Calculated properties

Compound	Symmetry	System	experiment	Theory	Remark	Result
CdMg<sub>2</sub>Se<sub>3</sub>	#9	point defect Al<sub>i</sub>	-	r2SCAN+rVV10, against HSE06's band edges	-	ionization energy of the deepest defect level, measured from the nearer band edge 1.12 eV
Tb<sub>2</sub>SeF<sub>4</sub>	#166	-	-	r²SCAN	-	heat of formation -3.96 eV/atom
tarbuttite (zinc hydroxyphosphate)	-	-	-	r2SCAN+rVV10	-	rigidity modulus 37 GPa; modulus of elasticity 95 GPa
AlGaZnS<sub>4</sub>	#82	-	-	r²SCAN	-	K<sub>0</sub> 51 GPa
Mg<sub>7</sub>Ba<sub>2</sub>(01-12) surface	#166	-	-	r²SCAN	-	surface energy 0.59 J/m^2
Zr<sub>6</sub>CO<sub>2</sub>	#162	-	-	r2SCAN+rVV10	-	heat of formation -1.55 eV/atom
Bi<sub>2</sub>Ba<sub>2</sub>O<sub>5</sub>	#11	-	-	HSE06	-	calculated E<sub>g</sub> 3.27 eV
ScIrSb	F-43m	-	-	r²SCAN	-	atomic volume 20.9 Å3/atom
Zr<sub>3</sub>O<sub>3</sub>N<sub>2</sub>	#63	point defect Cu<sub>i</sub>	-	the study of a defect (r2SCAN, against HSE06's band edges)	-	ΔH<sub>f</sub> of the defect at E<sub>F</sub> = E<sub>VBM</sub> + E<sub>g</sub>/2 in its most favorable growth limit 1.21 eV; interstitial formation energy at mid-gap (elemental reference) 1.21 eV
Zr27VTe26	P-6m2	-	-	PBEsol	-	K<sub>0</sub> 104 GPa
lautite (CuAsS)	#62	pH: 0	-	a Pourbaix diagram (r2SCAN, with tabulated energies of ions and oxides)	-	Gibbs free energy relative to the stable Pourbaix phases at 0.7 V and pH 0 1.61 eV/atom; fraction of non-O, non-H atoms dissolved or released as gas at pH 0 and 0.7 V 100 %; volume of oxygen-bearing solid decomposition products relative to the original volume at 0.7 V and pH 0 0.0
W<sub>2</sub>O<sub>3</sub>I<sub>4</sub>	#12	-	-	r2SCAN+D4	-	crystallographic density D<sub>x</sub> 6.55 g/cm3; decomposition energy (negative if stable) 11 meV atom⁻¹; N(E<sub>F</sub>) 0.29 per eV per atom
BiGdSrBaO<sub>6</sub>	#2	neutral point defect v<sub>Gd</sub>	-	r²SCAN	-	ΔM<sub>tot</sub> per vacancy 8 μ_B
CdLuCsTe<sub>3</sub>	#63	-	-	r²SCAN	-	heat of formation -1.25 eV/atom
HfPd2	I4/mmm	(001) surface	-	r²SCAN	-	workfunction 4.48 eV
Fe<sub>2</sub>SrSb<sub>2</sub>O<sub>8</sub>	#14	-	-	r2SCAN+U	-	crystallographic density D<sub>x</sub> 4.92 g/cm3; decomposition energy (negative if stable) 234 meV atom⁻¹
MoSe2	P63/mmc	-	-	HSE06+D3	-	magnetization M 0.00 μ_B/atom
TaScGe	#129	-	-	r²SCAN	-	K<sub>0</sub> 127 GPa
CdCuLaAs<sub>2</sub>	#156	-	-	r2SCAN+rVV10	-	magnetization M 0.00 μ_B/atom
CaSr<sub>4</sub>O<sub>5</sub>	#166	-	-	r²SCAN	-	crystallographic density D<sub>x</sub> 4.74 g/cm3; decomposition energy (negative if stable) 18 meV atom⁻¹; cohesive energy (E<sub>coh</sub>) 5.35 eV/atom
Mo2N	I41/amd	-	Mo2N (phase not stated): bulk modulus = 301 GPa	r²SCAN	-	K<sub>0</sub> 319 GPa
TmVO4	I41/amd	-	-	the study of doping limits (r2SCAN, against HSE06's band edges)	-	depth of the n-type pinning level below the bottom of the conduction band -0.87 eV; E<sub>F</sub> − E<sub>V</sub> at the p-type doping limit 1.05 eV
Cd<sub>2</sub>HgSe<sub>2</sub>S	#44	-	-	r2SCAN+rVV10	-	crystallographic density D<sub>x</sub> 6.21 g/cm3; decomposition energy (negative if stable) 29 meV atom⁻¹; cohesive energy (E<sub>coh</sub>) 2.54 eV/atom
Sn<sub>3</sub>AgLa<sub>3</sub>	#63	-	-	r²SCAN	the magnetic order is undecided	magnetization M 0.15 μ_B/atom